Simulation summary

Within DFT-PBEsol, Al3GaNPAs2 (Cm) is found to have a polycrystalline transverse sound velocity of 3.600 km s⁻¹ and a Debye temperature Θ_D from the average sound velocity of 451.6 K. Within DFT-r2SCAN, intermetallic BaSrMg10Ni4 (C2/m) is found to have a D_calc of 3.310 g/cm^3, a nearest-neighbor distance averaged over all atoms of 2.717 Å, an a-axis length of 9.093 Å, a unit cell dimension b of 10.30 Å, a cell length c of 8.512 Å and a ∠(a, c) of the conventional cell of 117.8 °. Within DFT-HSE06, the (010) surface of Cu2HgSiSSe3 (Cm) (4.0-Å-thick slab) is found to have an IP of 6.14 eV. W4Ge3Si5 (Amm2) was studied in DFT-r2SCAN, where its E_form equals -0.12 eV per atom. Within DFT-r2SCAN, selenium substituting for phosphorus (Se_P) (site 2 of 2) in Hg2Ge2P3As (C2) (1 in every 12 substituted) is found to have a computed HOMO-LUMO energy gap ΔE_HL of 0.000 eV. Within DFT-PBEsol, a neutral niobium monovacancy (V_Nb) (3-fold site) in NbN (niobium nitride) (P-62m) (36-atom cell, N-rich growth conditions) is found to have an E_f of 2.17 eV. Within DFT-PBEsol, Zr3C2N (C2/m) is found to have an electronic DOS in a window of about ±0.4 eV centered on the Fermi energy of 0.195 states/eV per atom. Within DFT-r2SCAN, manganese substituting for ruthenium (Mn_Ru) in Na4RuH6 (sodium ruthenium hydride) (R-3c) (1 in every 4 substituted) is found to have an a-axis length of 9.017 Å, a cell length c of 11.24 Å, an average distance from the dopant site to its 6 nearest neighbors of 1.706 Å and a relative change in volume per atom of -0.813 %. Zr2TaSe5Te (Cm) was studied in r2SCAN+D3(BJ), where its computed energy band gap equals 0.00 eV. CaSiN2 (I-42d) was studied in DD-r2SCANH, where its computed largest eigenvalue gap in the neighborhood of the Fermi level equals 6.217 eV and its computed HOMO-LUMO energy gap ΔE_HL equals 6.217 eV. Measurements on CaSiN2 (Pbca) find an optical gap of 4.5 eV (at an unstated temperature, by diffuse reflectance). A neutral sulfur monovacancy (V_S) (next to 3 Cr and 1 Cu) in CuZnCr4S8 (copper zinc chromium sulfide) (I-4m2) (28-atom cell, chemical potentials of the pure elements) was studied in SevenNet-l3i5 (machine-learned potential), where its E_f equals 2.27 eV. Within DFT-HSE06, a neutral germanium monovacancy (V_Ge) (site 2 of 7) in Sn3Ge7Si2 (Cm) (36-atom supercell) is found to have an electronic DOS in a window of about ±0.4 eV centered on the Fermi energy of 0.142 states/eV per atom.